DFT results

When RuRh3Al4 [P4/mmm] (on the lattice of RuCo3Al4) is calculated with r2SCAN, the density of states within about 0.2 eV of the Fermi energy is 0.176 states/eV per atom.
We ran AM05 on AgIn2BiI6 [No. 146] and found that its elastic stiffness constant C13 is 18.72 GPa, its elastic stiffness constant C33 is 22.95 GPa, its elastic stiffness constant C44 is 4.47 GPa, its Voigt-Reuss-Hill Poisson ratio ν_VRH is 0.436, its speed of sound (longitudinal, polycrystalline) is 2.205 km/s and its transverse acoustic velocity vT in polycrystalline form is 0.743 km/s.
We ran PET-OMat-S (machine-learned potential) on TiCr2 [Fd-3m] (+2.25% shear strain between [001] and [110]) and found that its strain energy is 1.419 meV per atom and its shear component of the stress tensor is 1.552 GPa.
We ran PET-OMat-S (machine-learned potential) on CuAg3 [No. 187] and found that its elastic stiffness constant C44 is 25.25 GPa, its Voigt-Reuss-Hill Poisson ratio ν_VRH is 0.378, its speed of sound (longitudinal, polycrystalline) is 3.640 km/s, its transverse acoustic velocity vT in polycrystalline form is 1.615 km/s and its Debye characteristic temperature from elastic data is 213.4 K.
When CuSe (P63/mmc) is measured, the volume is 19.31 Å³/atom (diffraction). We ran vdW-DF3-opt2 on CuSe [C2/m] and found that its volume is 17.6 Å³ per atom.
We ran SevenNet-0 (machine-learned potential) on ZrMn2O6 [P-31m] (remark: not the ground state) and found that its bulk modulus K is 228 GPa.
When Be5Se2Te3 [I-4m2] is calculated with HSE06, the volume is 20.1 Å³ per atom.
We ran MACE-MPA-0 (machine-learned potential) on Sr2CaI6 [No. 189] and found that its volume is 37.7 Å³ per atom.
When unstrained TaB (Cmcm) is measured, the volume is 11.21 Å³/atom (diffraction). When TaB [No. 63] (+0.8% biaxial strain in the (001) plane) is calculated with LDA, the volume is 11.1 Å³ per atom.
We ran PBEsol on ScZn2Si [No. 123] and found that its formation enthalpy is -0.44 eV atom⁻¹.
When SrLaAu4 [Cmmm] is calculated with HSE06, the volume is 25.5 Å³ per atom.
When WAlS4 [No. 12] is calculated with optB88-vdW, the density of states within about 0.4 eV of the Fermi energy is 0.181 states/eV per atom.